Benchmark for V2P4S13 (P-1)

Volume
- experiment: 23.14 Å³/atom (diffraction)
- calculated, r2SCAN+rVV10: 23.29 Å³/atom